DFT results

DFT (LDA) run on cubic VMnNiSi [#216], P = 16 GPa finished: density of states within about 0.2 eV of the Fermi level = 1.360 states/eV per atom, mean Fermi velocity = 1.990 10⁵ m/s, largest spin moment on one atom = 0.000 μB
DFT-PBE run on tetragonal Sn2Al [#139], -4.5% uniaxial deformation along [110], cell otherwise fixed (remark: doubtful) finished: energy relative to the unstrained cell = 9.043 meV/atom
DFT-PBE run on L12 Fe3Pt [#221], P = 12 GPa finished: volume = 12 Å³ per atom; vs measured: Fe3Pt (Pm-3m) at ambient pressure: volume 14.49 Å³/atom (diffraction)
vdW-DF-cx run on monoclinic ordered MoS1.25Te0.75 [#6] finished: computed band gap = 0.2 eV
DFT-PBE run on cubic ScGa [#221] finished: density of states within about 0.2 eV of the Fermi level = 0.470 states/eV per atom, mean Fermi velocity = 4.039 10⁵ m/s, shear modulus (Hill average) = 31.32 GPa, Young's modulus (Hill average) = 82.70 GPa, elastic constant C11 = 89.41 GPa, elastic constant C12 = 70.17 GPa
PET-OMat-S (machine-learned potential) run on tetragonal Fe5Co2PdNi2 [#123] (remark: without LO-TO splitting) finished: highest zone-center phonon = 249 cm⁻¹
optB86b-vdW run on orthorhombic Al3P2As [#44] finished: computed band gap = 1.5 eV
DFT-PBEsol run on CrNbS4 [Cmmm], spins ferromagnetic finished: volume = 18 Å³ per atom
DFT-PBEsol run on trigonal ordered Ga0.5Al0.5N [#156], +3% (0001) biaxial strain finished: lattice constant a = 3.241 Å, lattice constant c = 15.03 Å, density = 4.543 g/cm³, mean distance to the nearest neighbour = 1.932 Å, shortest distance from Ga to its first shell of neighbours = 1.964 Å, longest distance from Ga to its first shell of neighbours = 1.971 Å
GFN1-xTB (tight binding) run on rhombohedral ordered Ge0.3Si0.7 [#160] finished: volume = 23 Å³ per atom
DFT (r2SCAN) run on cubic gadolinium(III) nitride [#225], P = 8 GPa finished: volume = 15 Å³ per atom; vs measured: GdN (Fm-3m) at ambient pressure: volume 15.62 Å³/atom (diffraction)
DFT (r2SCAN) run on rhombohedral Na2FBr [#166] finished: mean electronic relative permittivity = 2.413
DFT-PBEsol run on orthorhombic Ti3Al5 [#47], -2% uniaxial strain parallel to [100] finished: longest distance from Al to its first shell of neighbours = 2.944 Å, mean transverse strain = 0.618 %
PBE+D3(BJ) run on In6Te2Se3S [Cm] finished: electron effective mass = 0.08 electron masses
HSE06@PBE run on PtZrSSe3, 2D sheet, under an in-plane biaxial strain of -0.75% finished: computed band gap = 1.2 eV
rSCAN run on molybdenum dioxydibromide, 2D sheet finished: electron affinity = 5.8 eV
PW91 run on hexagonal NiCoIn [#194], P = 16 GPa (remark: doubtful) finished: magnetic moment = 0.1 μB per atom
PBE0@PBE run on In3Al2GaSe4Te2, sheet finished: computed band gap = 3.0 eV
DFT (r2SCAN) run on cubic NiCuAl [#216], using the PtCuAl cell parameters finished: density of states within about 0.2 eV of the Fermi level = 0.520 states/eV per atom, mean Fermi velocity = 6.746 10⁵ m/s, largest spin moment on one atom = 0.000 μB
DFT (r2SCAN) run on L10 ZnPd finished: volume = 14 Å³ per atom; vs measured: volume 14.06 Å³/atom (diffraction)
DFT-PBEsol run on cubic Au6AsPO8 [#195] finished: volume = 14 Å³ per atom
DFT-PBE run on rhombohedral lithium aluminium oxide [#160], P = 4.5 GPa finished: lattice constant a = 2.817 Å, lattice constant c = 15.31 Å, density = 3.122 g/cm³, mean distance to the nearest neighbour = 1.873 Å, mean distance from the Li site to its first shell of neighbours = 1.819 Å; vs measured: LiAlO2 (phase not stated) at ambient pressure: density 2.554 g/cm³
DFT-PBE run on orthorhombic KInH2O2 [#38] finished: hole mass (harmonic mean over directions) = 0.401 m_e
DFT (LDA) run on hexagonal manganese bismuthide [#194], P = 3 GPa finished: magnetic moment = 1.4 μB per atom; vs measured: MnBi (low-temperature phase (LTP), P63/mmc) at ambient pressure: saturation moment per atom 1.9 μB (low temperature, approximate, magnetometer)